DFT results

* cubic LiIr2Ga [#225]: r²SCAN, from the Fermi surface average plasma frequency 8.46 eV
* rhombohedral CdZrO3 [#161]: r2SCAN formation energy from the elements -2.7 eV atom⁻¹
* Nb3HTe2 [Imm2]: r²SCAN+rVV10 formation energy from the elements -0.3 eV atom⁻¹
* monoclinic AgICl2 [#12]: r²SCAN+D4 magnetization M 0.0 μ_B/atom
* calcite-type InBO3 [R-3c]: HSE06 calculated band-gap energy 4.7 eV [experimental value: band gap 5.4 eV (powder)]
* monoclinic Ca5MgP4 [#6]: r²SCAN+rVV10 (remark: without LO-TO splitting) maximum zone-center phonon frequency (no LO-TO splitting) 370 cm^-1
* Hg3Se2Cl2 [P-4m2]: HSE06 calculated direct band gap 0.75 eV [experimental value: Hg3Se2Cl2 (I213): band gap 3.2 eV (diffuse reflectance)]
* cubic CaTl2Bi [#225]: PBEsol average volume per atom 29 Å³/atom
* cubic Sc3AlN [#221]: r²SCAN+rVV10 formation energy from the elements -1.2 eV atom⁻¹
* orthorhombic RbBeBr3 [#71]: r2SCAN high-frequency dielectric constant 2.84
* cubic CaRhH3 [#221]: PBEsol phonon contribution to the resistivity at T = 300 K along the best-conducting axis 2.19 micro-ohm cm, electrical resistivity anisotropy ratio (max/min) 1.00, Ziman resistivity ρe-ph at T = 77 K 0.16 micro-ohm cm, phonon-limited temperature coefficient of resistivity α (300 K) 0.67 % per K, electron mean free time in the Drude model at 300 K 59.0 fs, ħω_p (PBEsol) 6.15 eV
* RbIn4IBr4 [P4]: HSE06 calculated band-gap energy 2.2 eV